DFT results

With HSE06+D3, we obtain for Cu6Ge2HI7 (P3m1) a formation energy from the elements of -0.20 eV per atom.

Calculations on Hf3Ti7O20 (P21/c) with HSE06 hybrid DFT yield a formation energy from the elements of -3.29 eV per atom.

With r2SCAN meta-GGA, we obtain for TmY7Ac8O24 (thulium yttrium actinium oxide) (P-1) a formation energy from the elements of -3.76 eV per atom.

Calculations on LuOBr (lutetium oxybromide) (R-3m) with r²SCAN+rVV10 yield a formation energy from the elements of -3.19 eV per atom.

With r²SCAN+rVV10, we obtain for Ta6Bi2O (tantalum bismuth oxide) (P-4m2) a formation energy from the elements of -0.19 eV per atom.

With GGA-PBEsol, we obtain for ZrAl3C3 (zirconium aluminum carbide) (P63/mmc) a formation energy from the elements of -0.35 eV per atom.

With HSE06 hybrid DFT, we obtain for La3AlO6 (Cmc21) a formation energy from the elements of -3.47 eV per atom.

Calculations on CdAlGe3Si3AsS (Cm) with r2SCAN meta-GGA yield a formation energy from the elements of -0.21 eV per atom.

With r2SCAN meta-GGA, we obtain for K3Ta3O6(BO3)2 (P-62m) a formation energy from the elements of -2.87 eV per atom.

Calculations on FeCo4Ni intermetallic (P-6) with r2SCAN meta-GGA yield a formation energy from the elements of 0.03 eV per atom.

With r²SCAN+rVV10, we obtain for 1T-MoS2 (P-3m1) a formation energy from the elements of -0.70 eV per atom. Measurements on MoS2 (P63/mmc) find a formation enthalpy of -276 kJ/mol.

With r2SCAN meta-GGA, we obtain for BiBr3 (bismuth bromide) (R-3c) a formation energy from the elements of -0.80 eV per atom. When BiBr3 (P21/c) is measured, the formation enthalpy is -66 kcal/mol (298 K).

With GGA-PBEsol, we obtain for Sc2Rh4InAl intermetallic (P4/mmm) a formation energy from the elements of -0.96 eV per atom.

With r2SCAN meta-GGA, we obtain for Ca7LaPt2 intermetallic (C2) a formation energy from the elements of -0.50 eV per atom.

With r2SCAN meta-GGA, we obtain for NiGaSi (nickel gallium silicide) (F-43m) a formation energy from the elements of -0.35 eV per atom.

Calculations on Ba4In2Se5 (R-3m) with r2SCAN meta-GGA yield a formation energy from the elements of -1.83 eV per atom.